Formula; Symmetry; System; Method; Remark; Result; experiment
Na4RaP2; R-3m; -2% uniaxial strain along [1-100]; r2SCAN+D3(BJ)+SOC; -; volume per atom 25.3 Å3/atom; -
cubic TaTiWMo; F-43m; -; GGA-PBEsol; -; "second-order elastic constant C44 54.69 GPa; Poisson's ratio (Voigt–Reuss–Hill average) 0.377; longitudinal sound velocity v_l (polycrystalline) 4.794 km s⁻¹; transverse wave speed c_T in a polycrystalline solid 2.128 km s⁻¹; Debye temperature (elastic) 284.0 K"; -
trigonal ZrMoS3Te; P3m1; -; r2SCAN+D3(BJ); doubtful: two programs disagree under rVV10; "average DOS within approximately ±0.2 eV of the Fermi level 0.344 states/eV per atom; max. atomic spin moment m_s 0.326 Bohr magnetons"; -
trigonal Li2CaO2; P-3m1; -; r²SCAN; -; theoretical minimum direct band gap 5.780 eV; -
cubic RbTaF6 (rubidium hexafluorotantalate(V)); Fm-3m; +3% uniaxial strain parallel to [111]; PET-MAD-S 1.6+D3(BJ) (machine-learned potential); -; volume per atom 25.8 Å3/atom; -
orthorhombic MgIn2O4 (magnesium indate); Imma; -; GGA-PBEsol; without LO-TO splitting; highest phonon wavenumber at q = 0 (without LO–TO splitting) 642 cm-1; -
monoclinic CdSbS2Br; C2/m; -; HSE; -; theoretical band-gap energy 2.29 eV; -
magnesite (magnesium carbonate); R-3c; [1-100] axis strained by -4.5%, remaining dimensions unchanged; vdW-DF3-opt2; -; theoretical band-gap energy 5.02 eV; -
Pb2SnSTe2; P3m1; -; CHGNet 0.3.0 (machine-learned potential); -; volume per atom 31.7 Å3/atom; -
trigonal TiSn3SSe7; P3m1; -; rVV10; -; ΔH_f -0.49 eV per atom; -
In4Co4BiSb3; P-43m; -1% uniaxial strain along [110]; GGA-PBEsol; -; volume per atom 19.4 Å3/atom; -
rhombohedral Nb2Ni3Co; R-3m; at a pressure of 2.5 GPa; PET-MAD-S 1.6 (machine-learned potential); without LO-TO splitting; highest phonon wavenumber at q = 0 (without LO–TO splitting) 381 cm-1; -
tetragonal Sr4La2AlInO2; I4/mmm; at the lattice parameters of Ca4La2AlInO2; GGA-PBEsol; -; theoretical band-gap energy 0.00 eV; -
alpha-quartz germanium oxide; -; ε_biax = -3% in the (0001) plane; DFT-LDA; -; "ΔE vs. the undeformed cell 5.954 meV per atom; average in-plane stress (σ_xx + σ_yy)/2 (tensile > 0) -2.647 GPa"; -
monoclinic CdMgSSe; Cm; -; r²SCAN; without LO-TO splitting; highest phonon wavenumber at q = 0 (without LO–TO splitting) 324 cm-1; -
C49 hafnium disilicide; -; -; SG4; -; volume per atom 15.8 Å3/atom; volume = 16.23 Å³/atom (diffraction)